| formula | symmetry | functional | result | lab value |
|---|---|---|---|---|
| potassium nickel chloride KNiCl3 | #140 | r2SCAN+U+rVV10 | volumetric mass density 3.10 g cm⁻³; signed distance to the hull of all other phases (positive above) 33 meV per atom | - |
| lead vanadium telluride PbVTe3 | #63 | DFT-PBE | volumetric mass density 6.25 g cm⁻³; signed distance to the hull of all other phases (positive above) 187 meV per atom; cohesion energy 3.28 eV per atom; density of states at the Fermi level 0.59 per eV per atom | - |
| Sr2NI | #166 | DFT-r2SCAN | volume per atom 27.1 Å3/atom | volume = 26.83 Å³/atom (diffraction) |
| BeHPO4·5H2O | #1 | DFT-r2SCAN | total magnetic moment per atom 0.00 μB/atom | - |